First-principles data

compound	symmetry	case	method	result	lab value
borazine (BNH2)	-	external pressure of 1.5 GPa	LDA	mean electron effective mass 1.35 electron masses	-
GeF4	I-43m	external pressure of 2 GPa	rev-vdW-DF2	volume 14.2 Å³ per atom	-
LaZnGa3	I-4m2	-	PET-MAD-S 1.6 (machine-learned potential)	bulk modulus 77 GPa	-
InGaPAs	Cm	uniaxially strained by +3% along [001], zero transverse strain	LDA	energy relative to the unstrained cell 7.842 meV/atom; uniaxial stress, positive in tension 3.468 GPa	-
Sr4Te3	R-3m	-0.8% uniaxial strain along [1-100]	GAM	energy relative to the unstrained cell 0.400 meV/atom; uniaxial stress, positive in tension -0.272 GPa	-
LuSbO4	I41/amd	-	DD-PBE0	calculated smallest direct gap 4.804 eV	-
ZnSn2O3	P4mm	-	LDA	hole mass (harmonic mean over directions) 0.843 m_e	-
hexagonal CdTe	-	+4.5% [0001]/[11-20] shear strain	r²SCAN	calculated smallest direct gap 1.139 eV	CdTe (P63mc): band gap = 1.47 eV (film, UV-Vis absorption)
Rb2GeBr2I2	I4/mmm	-	GGA-PBEsol	volume 38.1 Å³ per atom	-
Pt5Ni3	Cmmm	FM	r²SCAN	calculated band gap 0.00 eV	-
PbHgZn2Te4	P3m1	-	GGA-PBEsol	onset of strong absorption (10 per μm) 1.335 eV; reflectance at 589 nm 36.05 %; refractive index at 589 nm 3.846; extinction coefficient at 589 nm 0.757; refractive index at 193 nm 1.188; extinction coefficient at 193 nm 2.085	-
PbPtO3	Cmcm	-	SCAN+rVV10	volume 12.9 Å³ per atom	-
HfPd6Ag	Cmmm	Cmmm ordered phase	r²SCAN	formation energy -0.46 eV per atom	-
TiRu2Si	Fm-3m	+0.5% uniaxial strain along [110]	LDA	density of states within about 0.2 eV of the Fermi level 0.036 states/eV per atom	-
AgAuPbO2	C2/c	-	GGA-PBEsol	volume 17.2 Å³ per atom	-
ZrPd5Ga	P4/mmm	uniaxially strained by +2% along [001], zero transverse strain	AM05	density of states within about 0.2 eV of the Fermi level 0.188 states/eV per atom	-
calcium ferrite-type CaAl2O4	Pnma	external pressure of 4 GPa	HSE	calculated smallest direct gap 6.779 eV; hole mass (harmonic mean over directions) 1.271 m_e	-
Sn5S2Se2Te	C2/m	-	GGA-PBEsol	volume 26.3 Å³ per atom	-
HfRh4In2Si	P4/mmm	(001) plane strained biaxially by -2%	r2SCAN-L	density of states within about 0.2 eV of the Fermi level 0.427 states/eV per atom	-
Sn3HfS3Se5	P3m1	-	HSE	calculated smallest direct gap 1.691 eV; median energy of the optical transitions 5.330 eV	-
CaAg2S2	P-3m1	-	r²SCAN	formation energy -1.04 eV per atom	-
La2MnRu3As4	P-4m2	-	SOGGA	density of states within about 0.2 eV of the Fermi level 0.742 states/eV per atom; spin polarisation near the Fermi level -8.75 %; largest spin moment on one atom 3.164 μB	-
BeCdSnO4	I-4	-	DD-RSH-CAM	calculated smallest direct gap 4.572 eV	-
C8H7SbTe2	P21	-1.5% biaxial strain in the (001) plane, other dimensions held	r2SCAN+SOC	calculated band gap 0.57 eV	-